SmZnGa (P6_3/mmc, #194) by r2SCAN meta-GGA (remark: 4f moments left out) -> magnetic moment per atom 0.00 Bohr magnetons per atom
ThCuSn (P63/mmc) by r2SCAN meta-GGA (remark: the magnetic order is undecided) -> magnetic moment per atom 0.13 Bohr magnetons per atom
RbC2O4F (P4/mbm, #127) by r2SCAN meta-GGA -> volume 17.4 Å³ per atom
Cs2Cu3CdSe4 (P-4m2, #115) by r2SCAN meta-GGA -> magnetic moment per atom 0.00 Bohr magnetons per atom
NaVMoCl6 (P312, #149) by r2SCAN+U+rVV10 -> magnetic moment per atom 0.00 Bohr magnetons per atom
BaCdGe (P6_3/mmc, #194) by DFT (PBE) -> formation energy -0.49 eV atom⁻¹
CuTiCl6 (P-1, #2) by r2SCAN+U+rVV10 -> theoretical density 2.86 g/cm3, energy relative to competing phases 58 meV per atom
KMgSb (P4/nmm, #129) by diffusion Monte Carlo on cohesion (with LDA's fixed nodes, against r2SCAN) -> cohesive energy correction ΔE_coh from diffusion quantum Monte Carlo -0.05 eV atom⁻¹
LaY3P4 (R-3m, #166), compare: mixture by BEEF-vdW -> E_f (BEEF-vdW) -1.645 eV atom⁻¹, BEEF-vdW ensemble spread in E_form 0.170 eV atom⁻¹, spread in the energy relative to the mixture of competing phases 4 meV per atom, ensemble probability of stability against decomposition into its competing phases 0.0 %
BaLa2Cu2Sb4 (P4/nmm) by the learned potential PET-MAD, at its own relaxed structure and not DFT's -> average atomic volume at the MLIP-relaxed geometry 29.11 Å³ per atom, formation energy after relaxation with a machine-learned potential only -0.924 eV atom⁻¹, energy above hull (E_hull) from relaxation with only a machine learning interatomic potential 62 meV per atom
cesium strontium fluoride (CsSrF3) (Fd-3m, #227) by r2SCAN meta-GGA -> magnetic moment per atom 0.00 Bohr magnetons per atom
chromium(II) fluoride (CrF2) (P2_1/c, #14) by r2SCAN+U fit to orders, Monte Carlo -> T_C (energy-mapping method) 32 K
lithium metasilicate (Li2SiO3) (C222_1, #20) by r2SCAN meta-GGA -> theoretical density 2.57 g/cm3, energy relative to competing phases 34 meV per atom, cohesive energy (E_coh) 5.42 eV atom⁻¹ [lab value: Li2SiO3 (Cmc21): density 2.53 g/cm³ (298 K, theoretical density)]
B2 ScCd (Pm-3m, #221) by DFT (PBE) -> volume 22.2 Å³ per atom
scheelite-type barium tungstate (I4_1/a, #88) by DD-r2SCANH with spin-orbit coupling -> computed VBM–CBM gap 7.99 eV
LiYSb (P6_3/mmc, #194) by r2SCAN meta-GGA -> volume 22.5 Å³ per atom
ilmenite-type manganese metastannate by derived from a Pourbaix diagram (r2SCAN+U, with tabulated energies of ions and oxides) -> maximum Pourbaix decomposition energy per Mn atom at pH 0 from 1.23 to 1.8 V 2.82 eV
LiCrBO4 (I-4) by DFT (PBE) -> theoretical density 3.00 g/cm3, energy relative to competing phases 107 meV per atom, cohesive energy (E_coh) 5.59 eV atom⁻¹
K4VBr6 (Im-3m) by a test of r2SCAN+U+rVV10's magnetic order (no splitting calculated) -> HSE06 mean altermagnetic band splitting 0.000 eV
NdHg3 (Pm-3m) by DFT (PBE) (remark: 4f moments left out) -> magnetic moment per atom 0.00 Bohr magnetons per atom
Li3Fe3Sb2O12 (P1, #1) by r2SCAN meta-GGA -> volume 10.4 Å³ per atom
Ba2Ag2FeO2Se2 (I4/mmm) by DFT (PBEsol) -> theoretical density 7.02 g/cm3
Ti5Be2B4 (Immm, #71) by PBEsol, from the elastic constants -> longitudinal sound velocity v_l (polycrystalline average) 9.47 km/s, polycrystalline transverse sound velocity 6.01 km/s, Debye temperature θ_D calculated from elastic constants 889 K
NaV2O5 (C2/m, #12) by r2SCAN+U -> magnetic moment per atom 0.00 Bohr magnetons per atom
V3CAs (Cmcm, #63) by r2SCAN meta-GGA -> magnetic moment per atom 0.00 Bohr magnetons per atom
Y2Mg2Ru (I4/mmm, #139) by r2SCAN meta-GGA -> magnetic moment per atom 0.00 Bohr magnetons per atom
La3ScAs5 (P6_3/mcm, #193) by DFT (PBE) -> magnetic moment per atom 0.00 Bohr magnetons per atom
InTeF7 (P-1) by r2SCAN+rVV10 -> formation energy -2.49 eV atom⁻¹
Ba3I5Cl (P21/m) by DFT (PBE) -> computed smallest direct gap 3.88 eV
NbSe2Br2 (P-1, #2) by HSE06 hybrid DFT -> computed VBM–CBM gap 1.90 eV
Na2Mn(SO4)F2 (Cmcm, #63) by r2SCAN meta-GGA -> volume 12.5 Å³ per atom
Ca2MgNi7B2 (R-3m, #166), pH: 7 by a Pourbaix diagram (r2SCAN, with tabulated energies of ions and oxides) -> Pourbaix decomposition energy at pH 7 and 1.23 V 4.10 eV atom⁻¹, atomic fraction lost to dissolution or gas evolution at pH 7 and 1.23 V (excluding O and H) 100 %, V(O-containing solid products)/V(parent) at pH 7, E = 1.23 V 0.0